formula, space group, system, experiment, theory, remark, result
L10 PdFe, P4/mmm, ferromagnetic (110) planes stacked antiferromagnetically, "PdFe (disordered fcc, Fm-3m): saturation moment per atom 1.5 μB (298 K, atomically disordered)", DFT-PBEsol, -, magnetization M 0.0 μ_B/atom
monoclinic YGaAl4N6, Cm, -, -, PET-OMat-S (machine-learned potential), -, volume 12 Å^3/atom
hexagonal TiCu, P-6m2, -, TiCu (P4/mmm): volume 14.08 Å³/atom (diffraction), PET-OMat-S (machine-learned potential), -, volume 14 Å^3/atom
trigonal InAl2P3, P3m1, -, -, DFT (LDA), -, enthalpy of formation -0.5 eV/atom
rhombohedral Y2InGaO6, R3, -, -, MACE-MPA-0 (machine-learned potential), -, bulk modulus B 148 GPa
rhombohedral TiMoCN, R3m, -, -, SevenNet-0 (machine-learned potential), without LO-TO splitting, maximum zone-center phonon frequency (no LO-TO splitting) 518 cm⁻¹
orthorhombic NiSi, Pmmn, under biaxial strain of +1.2% in the (001) plane, unstrained NiSi (Pnma): volume 12.09 Å³/atom (diffraction), PW91, -, volume 12 Å^3/atom
CuPt-ordered GaSb0.5As0.5, -, -, -, rSCAN, -, electronic DOS in a window of about ±0.2 eV centered on the Fermi energy 0.017 states/eV per atom
monoclinic Zr2Ti2Si3Ge, Pm, under biaxial strain of -1.2% in the (100) plane, -, PW91, -, electronic DOS in a window of about ±0.2 eV centered on the Fermi energy 0.357 states/eV per atom
monoclinic ordered GaP0.5As0.5, Cm, [100] axis strained uniaxially by +1.5%, -, WC, -, volume 22 Å^3/atom
BaSr2Nb3O9, P-3m1, -, -, DFT (LDA), -, electronic DOS in a window of about ±0.4 eV centered on the Fermi energy 0.245 states/eV per atom
trigonal Hf2Zr3TiN6, P3m1, -, -, DFT-PBEsol, -, volume 11 Å^3/atom
hexagonal ordered Ta0.5Nb0.5C, P-6m2, under biaxial strain of +1.6% in the (0001) plane, -, DFT (LDA), -, unit-cell edge length a 3.720 Å; lattice parameter c 4.345 Å; calculated density 9.499 g/cm3; mean distance to the closest neighbouring atom 2.148 Å; minimum distance from C to its nearest neighbors 2.148 Å; distance from carbon to the furthest atom in its first coordination sphere 2.172 Å
ordered As2Se1.5S1.5, -, "two-dimensional structure, uniaxial Δa/a0 = +4%, with a the shortest lattice vector", -, DFT-PBE, -, calculated minimum direct band gap 2.042 eV
monoclinic Cs6TiCrO7, Pc, -, -, PBE+U, -, unit-cell edge length a 7.313 Å; b 10.01 Å; lattice parameter c 12.38 Å; β (conventional cell) 124.7 deg
hexagonal WS2, P6_3/mmc, "[1-100] axis strained by +1.5%, remaining dimensions unchanged", "unstrained WS2 (3R, R3m): electronic permittivity 6.8 (along c, from reflectance at 0.83 um, at liquid-nitrogen temperature); unstrained WS2 (P63/mmc): refractive index 3.75 (at 1550 nm, in the basal plane, spectroscopic ellipsometry)", PBE+D3(BJ), -, lowest ω_opt(Γ) (< 0 if imaginary) 28.81 cm⁻¹; ε∞ (isotropic average) 11.64; polarization-averaged long-wavelength refractive index 3.412
YAlInN3, P3m1, -, -, DFT-PBEsol, -, enthalpy of formation -0.8 eV/atom
MoSeTe, P63mc, +1.5% biaxial strain in the (0001) plane, -, GW (G0W0@PBE), -, calculated minimum direct band gap 1.444 eV
trigonal TiS2, P-3m1, [11-20] axis strained uniaxially by +1.5%, unstrained TiS2 (P-3m1): volume 19.14 Å³/atom (diffraction), PBE+D3(BJ), -, volume 18 Å^3/atom
cubic AlN, Fm-3m, at 10 GPa, "AlN (rock-salt, Fm-3m): bulk modulus 221 GPa (high-pressure phase, zero-pressure value, energy-dispersive XRD)", MEAM (force field), -, bulk modulus B 328 GPa
4H-Si, P6_3/mmc, -, -, DFT-PBEsol, -, lowest ω_opt(Γ) (< 0 if imaginary) 83.78 cm⁻¹
hexagonal NiPdCu2In2, P-6m2, -, -, PET-OMat-S (machine-learned potential), without LO-TO splitting, maximum zone-center phonon frequency (no LO-TO splitting) 210 cm⁻¹
tetragonal LaRu2Cd2B, P4/mmm, under biaxial strain of +1.5% in the (001) plane, -, DFT-PBEsol, -, unit-cell edge length a 4.318 Å; lattice parameter c 5.855 Å; calculated density 8.770 g/cm3; mean distance to the closest neighbouring atom 2.458 Å; minimum distance from B to its nearest neighbors 2.159 Å; distance from boron to the furthest atom in its first coordination sphere 2.159 Å
Ga2SeS, P3m1, -, -, HSE06@PBE, -, calculated electronic band gap 1.8 eV